{"compound": "AlCu5La12S19Se9Si3", "space_group": "P1", "method": "rev-vdW-DF2", "V/N [Å³/atom]": 22.9}
{"compound": "Bi5Sn3Tb", "space_group": "P4/nmm", "method": "r2SCAN+rVV10", "V/N [Å³/atom]": 31.9}
{"compound": "WBi", "space_group": "P-4m2", "method": "r2SCAN+rVV10", "V/N [Å³/atom]": 24.4}
{"compound": "Ni2O5ZnZr", "space_group": "Pc", "method": "r2SCAN+U", "V/N [Å³/atom]": 10.5}
{"compound": "CoInO3", "space_group": "R3c", "system": "without spin polarization", "method": "r2SCAN+U", "V/N [Å³/atom]": 10.2}
{"compound": "Pd8Si", "space_group": "P4/mmm", "method": "r²SCAN", "V/N [Å³/atom]": 15.1}
{"compound": "FeNiGe", "space_group": "Cmcm", "method": "r²SCAN", "V/N [Å³/atom]": 12.1}
{"compound": "Pd2InSb3", "space_group": "P21", "system": "no spin", "method": "r2SCAN+rVV10", "V/N [Å³/atom]": 22.9}
{"compound": "C26H22O2N6S16", "space_group": "P-1", "method": "HSE06+D3", "V/N [Å³/atom]": 13.2}
{"compound": "HfMnNiSi2Ti", "space_group": "P31m", "method": "r2SCAN+rVV10", "V/N [Å³/atom]": 14.1}
{"compound": "Br4In2OTi", "space_group": "P4mm", "method": "r2SCAN+rVV10", "V/N [Å³/atom]": 28.0}
{"compound": "AlNbZr", "space_group": "Amm2", "method": "r²SCAN", "V/N [Å³/atom]": 18.6}
{"compound": "AuKO2", "space_group": "Pmna", "method": "r²SCAN", "V/N [Å³/atom]": 16.2, "expt.": "AuKO2 (Pmmm): volume = 15.75 Å³/atom (diffraction)"}
{"compound": "Co2CrNb", "space_group": "P4/mmm", "method": "r²SCAN", "V/N [Å³/atom]": 13.4}
{"compound": "Mo2Mn4Zn4GaAl2B2", "space_group": "Cmmm", "method": "r²SCAN", "V/N [Å³/atom]": 13.1}
{"compound": "CuI5P", "space_group": "P3", "method": "HSE06+D3", "V/N [Å³/atom]": 35.5}
{"compound": "N3PaV", "space_group": "Pnma", "method": "r²SCAN", "V/N [Å³/atom]": 11.2}
{"compound": "Ag2AlF6", "space_group": "Pnnn", "method": "r²SCAN", "V/N [Å³/atom]": 13.6}
{"compound": "AlIn5Nb", "space_group": "P-1", "method": "r²SCAN", "V/N [Å³/atom]": 23.9}
{"compound": "LaP2V", "space_group": "Cmm2", "method": "r2SCAN+rVV10", "V/N [Å³/atom]": 20.7}
{"compound": "Bi2GeS5", "space_group": "Pbca", "method": "r2SCAN+rVV10", "V/N [Å³/atom]": 24.3}
{"compound": "CoPdCu6", "space_group": "Fm-3m", "method": "r²SCAN", "V/N [Å³/atom]": 12.0}
{"compound": "Ca2O5Pd2", "space_group": "P21/m", "method": "r²SCAN", "V/N [Å³/atom]": 12.5}
{"compound": "As4HfNi4", "space_group": "P21/m", "method": "r2SCAN+rVV10", "V/N [Å³/atom]": 14.5}
{"compound": "CuGaTi6", "space_group": "P-6m2", "method": "r²SCAN", "V/N [Å³/atom]": 16.0}
{"compound": "2H-CuFeO2", "space_group": "P63/mmc", "method": "r2SCAN+U", "V/N [Å³/atom]": 11.5, "expt.": "volume = 11.42 Å³/atom (diffraction)"}
{"compound": "CoSb2TiZn", "space_group": "Pm", "method": "r2SCAN+rVV10", "V/N [Å³/atom]": 20.1}
{"compound": "BiCuK2", "space_group": "Cmcm", "method": "r2SCAN+rVV10", "V/N [Å³/atom]": 33.1}
{"compound": "Fe2Mn5S8", "space_group": "Cm", "method": "r²SCAN", "V/N [Å³/atom]": 21.4}
{"compound": "AuMgO3Y", "space_group": "C2/m", "method": "r²SCAN", "V/N [Å³/atom]": 16.7}
{"compound": "LaLuTe3", "space_group": "Pnma", "method": "r2SCAN+rVV10", "V/N [Å³/atom]": 32.7}
{"compound": "La3Th3PaO13", "space_group": "R3", "method": "r²SCAN", "V/N [Å³/atom]": 15.6}